Computed values

compound, symmetry, system, measured, theory, result
CoLiPO₄, P2₁, element: Li, -, r2SCAN+U, mean binding energy of lithium in the compound 4.64 eV per atom; average voltage for full Li extraction 4.64 V; volume change upon lithium uptake relative to the lithium-free structure 39.4 %; E_hull of the fully Li-depleted phase (that phase excluded from the hull) 83 meV per atom; energy relative to competing phases after complete removal of lithium 83 meV per atom
YAsOSe₂, P2/c, -, -, DFT-r2SCAN, E_f -1.77 eV per atom
Be₂CaLiSi₂, P-3m1, -, -, DFT-r2SCAN, cell volume per atom 15.4 Å³ per atom
MgCs₂As₂, Ibam, -, -, r2SCAN+rVV10, density 3.52 g/cc; energy relative to the most stable decomposition products 223 meV per atom; cohesive energy per atom 2.44 eV per atom
LuAuTe2, P-421m, -, -, r2SCAN+rVV10, theoretical bandgap 0.46 eV
Be₄Ir₃, R-3, -, -, DFT-r2SCAN, cell volume per atom 10.5 Å³ per atom
CeB₂C₂, P4/mbm, -, "ordered moment = 1.5 μB (for Ce, 4.7 K, neutron powder diffraction)", DFT-r2SCAN, maximum local magnetic moment 0.80 Bohr magnetons; Js 0.00 T; spin polarization ratio at the Fermi energy (absolute value) 0.0 %
EuB₂O₃F₂, P31m, -, -, DFT-HSE06, HSE06 band gap 4.91 eV
Bi₃PtRhSb, C2/m, spin-paired calculation, -, DFT-r2SCAN, cell volume per atom 26.0 Å³ per atom
Pd₆Cs₃Se₈, Amm2, -, -, DFT-r2SCAN, magnetic moment 0.00 Bohr magnetons per atom
PtLa₂Ge₆, Amm2, -, -, DFT-r2SCAN, E_f -0.61 eV per atom
NbCu₂PN₄, Pc, -, -, DFT-HSE06, theoretical bandgap 2.20 eV